[AM05] Ca2BO3F (No. 167): energy of formation = -3.0 eV per atom
[HSE] CsMnBr3 (No. 194), under biaxial strain of +2% in the (0001) plane, other dimensions fixed (remark: not the ground state): hole mass (harmonic mean over directions) = 1.075 m_e, largest spin moment on one atom = 4.623 μB [experiment: unstrained CsMnBr3 (CsNiCl3 type, P63/mmc): ordered moment 3.5 μB (for Mn, 4.5 K)]
[HSE06+D3] SbOBr (No. 129): theoretical band gap = 2.4 eV
[MACE-MPA-0 (machine-learned potential)] NbPt6Sn (No. 123): energy of formation = -0.5 eV per atom
[PET-OMat-S (machine-learned potential)] Ru6In5Sn (No. 65): shear modulus (Hill average) = 69.98 GPa, Young's modulus (Hill average) = 183.0 GPa, Poisson's ratio (Hill average) = 0.308, longitudinal speed of sound in a polycrystal = 4.863 km/s, transverse speed of sound in a polycrystal = 2.564 km/s, elastic Debye temperature = 332.6 K
[r²SCAN] CeLaCd3Pb3 (P-4m2), +1.2% biaxial strain in the (100) plane: volume = 27 Å³ per atom
[r²SCAN] PbGeSeO6 (No. 149), in the PbGeTeO6 lattice: elastic constant C33 = 113.2 GPa, elastic constant C44 = 37.91 GPa, Poisson's ratio (Hill average) = 0.258, longitudinal speed of sound in a polycrystal = 5.096 km/s, transverse speed of sound in a polycrystal = 2.909 km/s, elastic Debye temperature = 402.0 K
[r²SCAN] Mg3PtPd8 (No. 166): energy of formation = -0.3 eV per atom
[GGA-PBEsol] Ga6AlN2Sb5 (No. 8): volume = 22 Å³ per atom
[SevenNet-l3i5+D3(BJ) (machine-learned potential)] Ba3Mg2Cu2As4 (No. 164): energy of formation = -0.8 eV per atom
[HSE] Y6WO12 (R-3), +2% uniaxial strain along [0001]: mean transverse strain = -0.517 %
[r²SCAN] Sr2Ru2CP2 (No. 12), in the Sr2Fe2CP2 lattice: density of states within about 0.2 eV of the Fermi level = 0.448 states/eV per atom
[r²SCAN] Be4Mg2SeTe5 (No. 8) (remark: doubtful): mean electron mass = 0.38 electron masses
[MACE-MPA-0 (machine-learned potential)] TaCuAl (No. 74): lowest optical phonon at the zone centre (negative if imaginary) = 94.98 cm⁻¹
[GGA-PBEsol] Pd2Pt7AuAg (No. 8), (010)-plane biaxial strain: +1%: volume = 15 Å³ per atom
[MS-B86bl] Y3RhZn2 (No. 123) (remark: doubtful): density of states within about 0.2 eV of the Fermi level = 0.729 states/eV per atom
[HSE] Rb2FeO4 (No. 63), ↑↓↑↓ spin stacking of (001) planes: net moment = 0.0 μB per atom
[PET-OMat-S (machine-learned potential)] AuSbSn (No. 166): energy of formation = -0.1 eV per atom
[GGA-PBEsol] KNaPH (No. 156), +3% strain along [11-20], no Poisson relaxation: mean electron mass = 0.26 electron masses
[GGA-PBEsol] BaLa2PbO6 (R-3): energy of formation = -2.6 eV per atom
[vdW-DF-cx] InGaP2 (No. 156), (0001)-plane biaxial strain: +0.75%: hole mass (harmonic mean over directions) = 0.176 m_e
[GGA-PBEsol] Ag2HfTeO6 (No. 146) (remark: doubtful): hole mass (harmonic mean over directions) = 2.394 m_e
[r²SCAN] SrRuO3 (Imma): volume = 12 Å³ per atom [experiment: SrRuO3 (Pnma): volume 12.08 Å³/atom (diffraction)]
[r²SCAN] In3AlP2Sb2 (No. 156): reflectance at 589 nm = 35.74 %, refractive index at 589 nm = 3.920, refractive index at 193 nm = 1.128, extinction coefficient at 193 nm = 2.350
[GGA-PBEsol] SrPbSSe (R3m): density = 6.054 g/cm³, mean distance to the nearest neighbour = 3.000 Å, lattice constant a = 4.280 Å, lattice constant c = 21.05 Å, mean distance from the Pb site to its 6 nearest neighbours = 3.035 Å
[r²SCAN] Pt4Cu3 (No. 146), -1.5% strain along [1-100], no Poisson relaxation: theoretical band gap = 0.0 eV
[PET-MAD-S 1.6 (machine-learned potential)] BaSrAl4S8 (No. 21): volume = 25 Å³ per atom
[PBEsol+DMFT] Ni9SbSn2 (No. 123): largest lasting moment of a d shell in the paramagnet = 0.068 μB, largest instantaneous moment of a d shell = 0.985 μB, mass enhancement of the quasiparticles = 1.449
[GGA-PBEsol] TiZr3C3 (No. 160): density of states within about 0.2 eV of the Fermi level = 0.381 states/eV per atom
[GGA-PBEsol] rock-salt SnP (remark: without LO-TO splitting): top optical phonon = 138 cm⁻¹
[HSE] Ni2MoS2Se4 (No. 156): density of states within about 0.2 eV of the Fermi level = 0.354 states/eV per atom
[r²SCAN] Ru3Ni7 (No. 12): density = 10.11 g/cm³, mean distance to the nearest neighbour = 2.512 Å, lattice constant a = 13.00 Å, lattice constant b = 3.585 Å, lattice constant c = 5.114 Å, β of the conventional cell = 100.2 °